| Compound | Symmetry | System | Functional | Remark | Result | lab value |
|---|---|---|---|---|---|---|
| GaIr$_2$KSi | I4mm | - | DFT (PBE) | - | magnetic moment per atom 0.00 μB/atom | - |
| tetragonal indium monotelluride | I4/mcm | - | r2SCAN+rVV10 | - | enthalpy of formation -0.37 eV atom⁻¹ | formation enthalpy = -71.2 kJ/mol (298.15 K, direct synthesis in a calorimetric bomb) |
| platinum on the (0001) face of ruthenium (temperature 160 °C, pressure 100 Pa) | - | - | VASP (RPBE) | counted from water less hydrogen | energy of O(ads) 1.92 eV | - |
| strontium nitride iodide (Sr$_2$NI) | R-3m | - | r2SCAN+rVV10 | - | average volume per atom 26.6 Å^3/atom | volume = 26.83 Å³/atom (diffraction) |
| Sr defect in Ga$_{18}$In$_{18}$N$_{36}$ (layer thickness 4 nm) | - | - | HSE06 multiphonon and radiative capture coefficients in Shockley-Read-Hall statistics | - | log10 SRH carrier lifetime -8.83 s | - |
| NiMgY | P-62m | - | r2SCAN meta-GGA | - | average volume per atom 20.0 Å^3/atom | - |
| (111) Bi$_2$Pd surface | Fm-3m | - | r2SCAN+rVV10 | - | workfunction 4.29 eV | - |
| Sc3PdO | Pm-3m | - | r2SCAN meta-GGA | the magnetic order is undecided | maximum on-site magnetic moment 0.17 μB; magnetization 0.19 T; magnitude of the spin polarization at the Fermi level 44 %; energy of the lowest non-ferromagnetic order relative to the ferromagnetic state 8 meV per magnetic atom | - |
| Sm3Ni2RuAl3 | P-62m | (10-11) surface, no spin | r2SCAN meta-GGA | - | surface energy γ 1.41 J/m2 | - |
| GaAs:Zn ([Zn] = 10^18.5 cm⁻³, growth temperature 850 °C, anion share 0.3) | - | - | VASP (PBEsol) | - | base-10 logarithm of the hole concentration per cm³ 18.50; log₁₀ of the concentration of compensating charges in cm⁻³ 12.99; log₁₀ solid solubility (cm⁻³) 20.49; supersaturation (μ − μ$_{sat}$) -0.846 eV | - |
| NaCl-type thorium monosulfide | - | - | r2SCAN, for its lowest face | - | specific surface energy 0.95 J/m2; work function 2.04 eV | work function = 3.4 eV (Richardson value, A = 100 A/cm2K2, thermionic emission) |
| bismuth oxysulfide (Bi$_2$O$_2$S) | Pnnm | - | r2SCAN+D4 | - | mass density 9.03 g/cm3; signed distance to the hull of all other phases (positive above) -38 meV per atom | - |